First-principles data

| crystal | space group | expt. | theory | computed band gap [eV] |
|---|---|---|---|---|
| inverse spinel magnesium indate | P4122, tetragonal | - | HSE06 | 3.0 |
| Zr3HfO8 | P1, triclinic | - | HSE06 | 5.6 |
| TlLa3O | Pm-3m, cubic | - | r2SCAN | 0.0 |
| alpha-cristobalite SiO2 | P41212 | SiO2 (phase not stated): band gap 9.0 eV (300 K) | HSE06 | 7.5 |
| K2Ti4O9 (potassium tetratitanate) | C2/m, monoclinic | band gap 3.54 eV (optical absorption edge) | HSE06 | 4.9 |
| cubic cadmium difluoride | - | band gap 8.0 eV (approximate value) | DD-RSH-CAM with spin-orbit coupling | 8.3 |
| Ca4LiB3N6 | Im-3m, cubic | - | r2SCAN | 2.7 |
| SnIn5Sb3Te | P1, triclinic | - | HSE06 | 0.3 |
| Ta3Te2 | I4/mmm, tetragonal | - | r²SCAN+rVV10 | 0.0 |
| Cd2MgS3 | Cmc21, orthorhombic | - | DD-r²SCANH with spin-orbit coupling | 3.7 |
| WTaAgO6 | Ima2, orthorhombic | - | HSE06 | 3.9 |
| Cd3PI2Cl | Pm | - | HSE06 | 2.2 |